DFT results

PBE gives Fe2Co3Pt3 in P-4m2 (on the lattice of Fe2Co3Ni3) a calculated Eg of 0.00 eV.

SCAN predicts that Bi in C2/m (remark: doubtful) has a calculated Eg of 0.00 eV. Measurements on Bi (phase not stated) find a band gap of 0.8 eV (monolayer, planar honeycomb bonded to SiC(0001), topologically nontrivial gap).

HSE06@PBE gives a freestanding sheet of Sn2SO (-1% equibiaxial in-plane strain) a calculated Eg of 2.02 eV.

r²SCAN gives hexagonal Ir2Si in No. 194 (pressurized to 10 GPa) a calculated Eg of 0.00 eV.

PBE gives tetragonal BaSrTiSnO6 in No. 99 a calculated Eg of 1.95 eV.

PBEsol predicts that a sheet of Zr2S3Se has a calculated Eg of 0.90 eV.

HSE06@PBE gives W4S3Se4Te in P3m1 a calculated Eg of 0.97 eV.

PBE0@PBE gives trigonal MgZnO2 in No. 156 (ε_biax = +2% in the (0001) plane) a calculated Eg of 4.10 eV. Experimentally, MgZnO2 (alloy, P63mc) has a band gap of 4.5 eV (film).